[DFT (r2SCAN)] Al5PAs2Sb2 (R3m): theoretical widest gap in the density of states around EF = 0.959 eV, theoretical HOMO-LUMO gap = 0.959 eV
[hybrid DFT (HSE06)] strontium tin oxide (SrSnO3) (C222_1): theoretical widest gap in the density of states around EF = 3.776 eV, theoretical HOMO-LUMO gap = 3.776 eV [experiment: SrSnO3 (Pnma): band gap 4.1 eV]
[DFT (r2SCAN)] AlPt2Co3, film with its surfaces parallel to the (110) planes, ~8 Å slab cut parallel to the {110} planes of the tetragonal parent structure: electronic density of states near the Fermi level (within about 0.2 eV) = 0.644 states/eV per atom, near-EF spin polarization = -45.91 %, largest single-site spin moment (m_max) = 2.234 Bohr magnetons
[DFT (PBEsol)] La8SnBi3Te4 (R-3m), neutral La vacancy (next to 3 Bi and 3 Te), 32-atom cell: electronic density of states near the Fermi level (within about 0.4 eV) = 0.330 states/eV per atom
[DFT (PBEsol)] CuIrGeS4 (Imma), neutral S vacancy (next to 1 Cu, 1 Ge and 2 Ir), 28-atom cell, from the pure elements: ΔEf = 3.15 eV
[BEEF-vdW] Pt2S3Se (P2_1/m): theoretical minimum vertical band gap = 0.748 eV
[optPBE-vdW] LaPTe(010) slab (Pnma), 4.0 Å slab: theoretical minimum vertical band gap = 0.684 eV
[hybrid DFT (HSE06)] MnSc6As2(10-10) slab (P-62m), 18.7 Å slab: theoretical E_gap = 0.00 eV
[DFT (r2SCAN)] chalcopyrite silver thioaluminate, aluminum-site sodium, on 1 of 8 sublattice sites: total magnetization of the cell = 2 Bohr magnetons, largest single-site spin moment (m_max) = 0.154 Bohr magnetons
[PET-OMAD-S (machine-learned potential)] Pb4MgSe5(100) slab (C2/m), 6.1 Å slab: specific surface energy = 0.45 J/m²
[HSE12s] Ag2CoSc3(010) slab (Cmmm), 13.7 Å slab: electronic density of states near the Fermi level (within about 0.2 eV) = 0.683 states/eV per atom
[HISS] Pt3HfSe8, two-dimensional crystal: theoretical widest gap in the density of states around EF = 1.558 eV, theoretical HOMO-LUMO gap = 1.558 eV
[DFT (PBEsol)] Cu2Ag7(010) slab (P-1), 9.6 Å slab: specific surface energy = 1.29 J/m²
[HISS] Cu2LaP2(101) slab (I4/mmm), 11.0 Å slab: electronic density of states near the Fermi level (within about 0.2 eV) = 0.232 states/eV per atom
[rev-vdW-DF2] InSbTe3 (P2/m): electronic density of states near the Fermi level (within about 0.4 eV) = 0.389 states/eV per atom, mixing energy relative to In2Te3 and Sb2Te3 in the R-3m structure = -0.323 meV atom⁻¹
[PBEsol+DMFT] V2Ti3N4(001) slab (C2/m), 6.2 Å slab: largest persistent d-electron local moment in the paramagnet = 0.710 Bohr magnetons, maximum equal-time d-shell moment = 1.949 Bohr magnetons, effective mass enhancement = 1.712